Simulation summary

* Si<sub>40</sub>C<sub>44</sub>H<sub>60</sub> model of a-SiC:H at 42 at% H, reaction Si-Si + NH3 → Si-NH2 + H-Si of one molecule with one Si-Si bond, at one 2.39 Å bond picked for a low transition state, with the attacked Si bonded to 2 C and 2 Si, and the leaving Si to 1 H, 2 C and 1 Si at angles of 98°, 116° and 116° to the bond: r2SCAN+rVV10 (remark: the glass is a bond-switching model) ZPE correction to the energy of the unreacted molecule next to the bond (relative to the free gas and bare glass) 0.08 eV, zero-point energy correction to the transition-state energy relative to the free gas and the empty glass 0.05 eV, ΔE<sub>ZPE</sub> for the reaction (starting from the free gas and the empty glass) 0.03 eV
* aqueous reaction Si(NH<sub>2</sub>)(OH)<sub>2</sub>-NHSiH<sub>3</sub> + HF<sub>2</sub>⁻ (Si–N scission, SiN_x cluster model), associative pathway, 3 additional explicit waters, etchant concentration 1 mol/L: ωB97M-V/SMD//B3LYP-D4 (remark: this method missed its lab check) Gibbs energy change ΔG for forming the prereaction complex from the separated reactants at 25 °C 8.7 kJ mol⁻¹, activation free energy from the separated reactants to the first transition state (Si–F bond formation) at 25 °C 26.0 kJ mol⁻¹, Gibbs energy change from the separated reactants to the first intermediate (adduct) at 25 °C -33.1 kJ mol⁻¹, Gibbs free energy of the second intermediate (adduct) relative to the separated reactants at 25 °C 28.5 kJ mol⁻¹, free energy of adduct intermediate IM3 with respect to the isolated reactants at 25 °C 8.2 kJ mol⁻¹, Gibbs free energy of the fourth transition state (Si-N bond cleavage) relative to the separated reactants at 25 °C 15.3 kJ mol⁻¹
* TiN (titanium(III) nitride) (space group Fm-3m), (211) facet, optimized 1×1 slab, 15.5 Å thick, cut between layers with spacing d = 0.86 Å, Ti + N termination at both top and bottom: r2SCAN meta-GGA (remark: r2SCAN probably overstates the clean faces' magnetism) workfunction 4.05 eV [experiment: TiN (Fm-3m): work function 3.9 eV (device electrode)]
* solid C6H20N4Si (SMILES CN(C)N[Si](C)(C)NN(C)C), P-1 molecular crystal with 2 formula units in the primitive unit cell: r2SCAN+rVV10//rev-vdW-DF2 (remark: the same calculation in rev-vdW-DF2 missed its lab check on differences between like compounds; melting and decomposition are ignored; a very soft mode may overstate the entropy and pressure) common logarithm of the equilibrium vapor pressure in Pa at -25 °C -1.1, common logarithm of the equilibrium vapor pressure in Pa at 25 °C 2.1, common logarithm of the equilibrium vapor pressure in Pa at 75 °C 4.4, temperature giving 1 Torr saturation vapor pressure over the solid 299 K
* the reaction 2 NiAl(s) + AlH(CH3)2(g) → Ni2Al3(s) + 1/4 C(s) + 7/4 CH4(g): rev-vdW-DF2 (remark: this method missed its lab check, putting depositions too far uphill) electronic energy of reaction -2.04 eV, reaction Gibbs energy at 200 °C with all gaseous species at partial pressures of 1 bar -1.97 eV, reaction Gibbs energy at 300 °C with all gaseous species at partial pressures of 1 bar -1.98 eV, reaction Gibbs energy at 400 °C with all gaseous species at partial pressures of 1 bar -1.99 eV
* clean Si0.75Ge0.25(001)-2×1, band of the bend of SiH bonded to two Cl and Si (the lower in wavenumber of 2 such; one mode per cell) at the reacting site after the step SiH2Cl2(g) → SiHCl2* + H* (at the two atoms of one dimer (bare Si and bare Si)), 2.4 nm² supercell: r2SCAN+rVV10 (remark: not checked against measurements; this method's intensities are noisy on Si and Ge, and weak ones by twofold or more; the product may have lower forms) I<sub>IR</sub> per cell (E ⊥ surface) 69 km/mol
* 5-layer stack of BN in Ab Ca Ab Ba Ab stacking, stacking written from the bottom layer up, anion sites capitalized: HSE06 on r2SCAN+rVV10 geometries (remark: not checked against measurements) average electrostatic potential at the atoms of layer 2 relative to those of layer 1 (layers numbered from the bottom) -88.0 mV, average electrostatic potential at the atoms of layer 3 relative to those of layer 2 (layers numbered from the bottom) 114.0 mV, average electrostatic potential at the atoms of layer 4 relative to those of layer 3 (layers numbered from the bottom) 2.5 mV, average electrostatic potential at the atoms of layer 5 relative to those of layer 4 (layers numbered from the bottom) -21.9 mV
* gas-phase dissociative electron attachment e⁻ + AlCl(NMe2)2 → AlCl(NMe2) + NMe2⁻: r2SCAN-D4//ωB97X-D3(BJ) (remark: not checked against measurements) 0 K thermochemical threshold energy 3.16 eV
* SiC (polytype 3C, space group F-43m, dopant B, Si-site dopant occupancy 6.25%, concentration 3.0×10²¹ cm⁻³), neutral dopants on a regular lattice, r2SCAN cell of the dopant-free crystal, SOC off: LAK on r2SCAN geometries (remark: the same calculation in HSE06 missed its lab check) calculated ΔE<sub>g</sub> (undoped host, same hole density, jellium background) 0.082 eV, hole optical effective mass (undoped host, same hole concentration, jellium background) 0.742 m0, unscreened plasma energy of the undoped host at the same hole concentration with a jellium background 2.37 eV
* H<sub>2</sub>SO<sub>4</sub>-mediated Si–O bond hydrolysis in SiF<sub>3</sub>–OSiH<sub>3</sub> (SiO<sub>2</sub> cluster model) in water, associative route in 1 M pre-associated etchant with 3 extra explicit solvent waters: PBE0-D3(BJ)/SMD//B3LYP-D4 (remark: this method missed its lab check; the change with temperature is unreliable) per-bond log10 TST rate (rate in s⁻¹) for 1 M preassociated etchant at T = 80 °C 3.9, per-bond log10 TST rate (rate in s⁻¹) for 1 M preassociated etchant at T = 160 °C 3.8
* BaPdSi (space group P2<sub>1</sub>3): r2SCAN meta-GGA cell length a 6.703 angstrom [experiment: a = 6.662 Å]
* otherwise H-covered 4H-SiC(000-1) with bilayer steps, reaction SiCl3CH3(g) → SiCl2CH3* + Cl* (dissociative adsorption; SiCl2CH3 goes to the C atom and Cl to the Si atom) at an atom of a step's edge and a top atom bonded to it (bare Si and bare C), 2.62 nm² cell: rev-vdW-DF2//r2SCAN+rVV10 (remark: r2SCAN+rVV10 missed its lab check on barriers) E<sub>a</sub> (relative to the adsorbed state) 0.18 eV, TS energy vs. separated reactants -0.34 eV, reverse barrier 2.74 eV, overall energy barrier (largest rise from any state to a later one) 0.18 eV
* α-quartz silicon(IV) oxide, Cu interstitial, charge +2, spin 1/2, about C1 symmetry, nucleus: Si with 4 O at 1.57 to 1.69 Å, 2.76 Å from the atom with the most spin, the higher in isotropic coupling's size of 2 such: HSE06 hybrid DFT integrated spin magnetization in the atom's Voronoi volume -0.001 electrons, d-orbital spin population in the atom's PAW sphere -0.001 electrons
* gas-phase dissociative electron attachment e⁻ + TeH(OSiMe3) → Te(OSiMe3)⁻ + H: PBE0-D3(BJ)//ωB97X-D3(BJ) (remark: not checked against measurements) 0 K thermochemical threshold energy 0.58 eV
* Pd<sub>2</sub>Si (dipalladium silicide) (space group P-62m), palladium atoms randomly occupying silicon lattice sites, 12.2 defects per 100 lattice sites, i.e. 37% of the Si sublattice: LDA on PBEsol geometries (remark: the lattice partly rebuilt itself on relaxing; a cell changed shape, which a film might not allow) Fermi-level DOS per atom 0.48 states/(eV atom)
* cubic strontium titanium trioxide, Cr incorporated on the Ti sublattice: DD-RSH-CAM (remark: this method missed its lab check on levels) ZPL energy for electron capture by the 0 charge state 3.27 eV, E<sub>rel</sub> (e⁻ capture at q = 0) 1.13 eV, average phonon energy ⟨ħω⟩ for electron trapping at a defect of charge 0 92 meV, Huang–Rhys factor S (lower bound, electron capture, q = 0) 12.2, classical barrier height E<sub>b</sub> for radiationless electron capture at defect charge 0 1.02 eV, PL peak position for radiative electron capture by the 0 charge state 2.14 eV